BaZnTe2O7 (Ama2): theory against experiment

Volume: calculated: PBEsol 14.12 Å³/atom; HSE06 14.32 Å³/atom; MACE-MPA-0 (machine-learned potential) 15.01 Å³/atom; HSE06+D3 13.78 Å³/atom; BEEF-vdW 14.97 Å³/atom; r²SCAN 14.25 Å³/atom; SevenNet-l3i5 (machine-learned potential) 14.9 Å³/atom; r2SCAN+D3(BJ)+SOC 14.04 Å³/atom | expt.: 14.12 Å³/atom (296 K, diffraction)